Computed values

- tetragonal Zn5Sr2Si3 (102) (P4mm): r²SCAN surface energy 0.98 J/m2
- monoclinic AlCsTe3 (P21/c): G0W0 with spin-orbit coupling calculated band gap 2.60 eV
- α-TiNBr (Pmmn): r²SCAN+rVV10 shear modulus 35 GPa, Young's modulus 86 GPa
- tetragonal Al2ZnZr (212) (P4/mmm): r²SCAN+rVV10 surface energy 2.03 J/m2
- Hf3V2Ge3 (P63/mcm): r²SCAN+rVV10 net moment 0.00 μB/atom
- cubic Cd3HgSe4 (110) (P-43m): DD-RSH-CAM, as a correction to r²SCAN+rVV10 ionisation energy by DD-RSH-CAM 6.33 eV, electron affinity by DD-RSH-CAM 4.83 eV
- K2Pt3SnSe6 (P-3m1): QSGW least direct gap by QSGW 2.69 eV
- chalcopyrite CdSnP2 (I-42d): the study of doping limits (r²SCAN+rVV10, against HSE06's band edges) n-type doping limit below the conduction-band bottom -0.28 eV, p-type doping limit above the valence-band top 0.13 eV, higher doping limit 0.13 eV
- cubic BiPb7 (Fm-3m): r²SCAN+rVV10 bulk modulus 48 GPa
- tetragonal NbOBr3 (P-421m): derived from HSE06, and from the study of self-trapping (r²SCAN+rVV10, with the carrier's self-interaction removed) calculated band gap less the depth of the self-trapped hole's level 1.45 eV
- Zr4SnSi7 (P-1): r²SCAN volume 17.6 Å³/atom
- rhombohedral SnSb3 (02-21) (R-3m): r²SCAN+rVV10 work function 4.77 eV
- monoclinic V3KO8 (P21/m): r²SCAN density 3.33 g/cm³, energy above competing phases -7 meV/atom, cohesive energy 5.64 eV/atom
- UCoAs2 (P4/nmm), (201) surface: r²SCAN work function 4.27 eV
- Cu6ZnGe (P-6m2): r²SCAN+rVV10 net moment 0.00 μB/atom
- Ga3Sc2Y3O12 garnet: HSE06 calculated least direct gap 5.51 eV, calculated band gap with spin-orbit coupling 5.49 eV
- tetragonal ZnCN2 (I-42d): DD-r²SCANH with spin-orbit coupling calculated band gap 6.08 eV; vs experimental value: band gap 4.32 eV (indirect gap)
- hexagonal Al3PtY3Ge2 (P-62m): r²SCAN density 6.42 g/cm³, energy above competing phases -10 meV/atom, cohesive energy 5.05 eV/atom, states at Fermi level 0.44 per eV per atom
- orthorhombic Zn3Mg2 (Cmce): r²SCAN net moment 0.00 μB/atom
- rhombohedral Ir3Cu3S8 (R-3m): r²SCAN net moment 0.00 μB/atom
- CaLu2O4 (Pnma), (100) surface: r²SCAN+rVV10 surface energy 1.43 J/m2
- monoclinic IrMgGd2O6 (P21/c): HSE06 calculated band gap 1.36 eV
- hexagonal InY3 (30-31) (P63/mmc): GGA-PBEsol work function 3.45 eV
- Sn2O3 (R-3): evGW0 from r²SCAN least direct gap by evGW0 4.43 eV